DFT results

crystal	symmetry	case	lab value	theory	remark	result
PdRu	P4/mmm	-	-	PET-OMat-S (machine-learned potential)	-	bulk modulus 223 GPa
sodium niobate	R3m	-	NaNbO3 (perovskite, Pbcm): band gap = 3.3 eV	DFT-PBEsol	-	theoretical band gap 2.24 eV
AlCuIrRu	P4mm	-	-	RPBE	-	energy of formation -0.18 eV per atom
B2 AuMg	Pm-3m	at 4 GPa	-	DFT-PBE	-	density of states within about 0.2 eV of the Fermi level 0.270 states/eV per atom; mean Fermi velocity 13.06 10⁵ m/s
Pb2SnTiO6	P4/mmm	-	-	PBE0	doubtful: the step to a band edge, which was taken from another method's bands, may not hold here	theoretical band gap 3.78 eV
Fe2MnNi5Pd4	Pmm2	+2.4% biaxial strain in (100), no Poisson relaxation	-	DFT-PBEsol	-	density of states within about 0.4 eV of the Fermi level 0.803 states/eV per atom; spin polarisation near the Fermi level -46.34 %; largest spin moment on one atom 3.749 μB; mean in-plane stress, positive in tension 9.322 GPa
hcp vanadium	P63/mmc	-	V (Im-3m): band gap = 0 eV (a metal, no gap)	RPBE	-	theoretical band gap 0.00 eV
AuCuIn	Imma	-	-	PET-MAD-S 1.6 (machine-learned potential)	-	energy of formation -0.04 eV per atom